In the lab, LiFePO4 (Pnma) shows an ordered moment of 3.93 μB (olivine, single crystal, for Fe, 10 K, single-crystal neutron diffraction). Calculations on olivine LiFePO4 with DFT (r2SCAN) yield a spin moment at the Fe site of 3.40 Bohr magnetons. Calculations on Tl2CeP2S7 in P21/c with DFT (LDA) yield a net magnetic moment μ of 0.08 Bohr magnetons per atom.